Crystal  Space group  Case  Method  Cell volume per atom [Å3/atom]  observed
orthorhombic VTaN₂  Pmma  -  PBEsol  9.6  -
tetragonal RhFeBaP₂  I4̄m2  -0.5% [001] uniaxial strain  r2SCAN+rVV10  18.6  -
monoclinic Ni₂MnCa₂  C2/m  -  HSE06  20.3  -
RaS2  C2/c  +0.8% biaxial strain in the (001) plane  PBEsol  30.7  -
triclinic Nb₅TaNa₂O₁₆  P1  -  SevenNet-0 (machine-learned potential)  12.8  -
tetragonal Ta₄BN  I4̄m2  -  SevenNet-l3i5 (machine-learned potential)  14.1  -
MnCuZn6  P4/mmm  -1% biaxial strain in the (001) plane  r2SCAN+rVV10  13.3  -
tetragonal ZnMgSSe  P4̄m2  +1% equibiaxial strain in (001)  PBEsol  22.6  -
rhombohedral Al₂Ga₃AsSb₄  R3m  -0.8% [0001] uniaxial strain  r2SCAN  27.8  -
Cd5Sn3Se8  R-3m  +3% biaxial strain in the (0001) plane  LDA  24.0  -
CuCo3Pt2  P2/m  -  EAM (force field)  12.2  -
tetragonal Ag₄Ni  I4/m  -  mBEEF  15.9  -
Mg5ZnTe6  P-31m  -  r2SCAN+SOC  25.9  -
monoclinic NbTaBaO₆  Cm  +0.75% [001] uniaxial strain  r2SCAN  15.8  -
orthorhombic Cu₄AgLi₅  Cmmm  -  PBEsol  13.4  -
YS2  C2/m  -  r2SCAN  23.0  -
EuGe2-type barium silicide  -  -  MACE-MPA-0 (machine-learned potential)  25.7  volume 25.20 Å³/atom (diffraction)
tetragonal TiAg₄Te₄  I4̄2m  -3% equibiaxial strain in (110)  BLYP  32.0  -
cubic ZnRhRuV  F4̄3m  -  HSE06  13.1  -
cubic CoVSi  F4̄3m  +2.4% equibiaxial strain in (001)  LDA  12.9  unstrained CoVSi (Pnma): volume 12.23 Å³/atom (293 K, diffraction)
rhombohedral magnesium germanium nitride (MgGeN₂)  R3m  -0.5% [0001] uniaxial strain  PBEsol  11.9  -
monoclinic Zn₄SSeTe₂  Cm  -  HSE06  25.2  -
NaCaCdSb  F-43m  -  SCAN+rVV10  26.5  -
wolframite-type scandium orthoniobate  P2/c  -  r2SCAN  11.6  -
orthorhombic tridymite (silicon dioxide)  C222₁  under an applied pressure of 1.5 GPa  PBEsol  14.1  SiO2 (C2221) at ambient pressure: volume 15.08 Å³/atom (diffraction)
orthorhombic Ga₂V₆C  Immm  -  PBEsol  12.5  -
orthorhombic PdZrSi  Pnma  -  PBEsol  16.1  -
trigonal Sn₂S₃Te  P3̄m1  -  MACE-MPA-0+D3(BJ) (machine-learned potential)  24.3  -
orthorhombic CaNa₂KH₅  Immm  -  r2SCAN  17.1  -
tetragonal TiGeO₄  I4̄m2  -  r2SCAN  11.0  -
Ca3SiO  Imma  +1% biaxial strain in the (001) plane  r2SCAN  21.1  unstrained Ca3SiO (Pnma): volume 20.98 Å³/atom (diffraction)
AuInSb2  P4/mmm  -  r2SCAN  25.9  -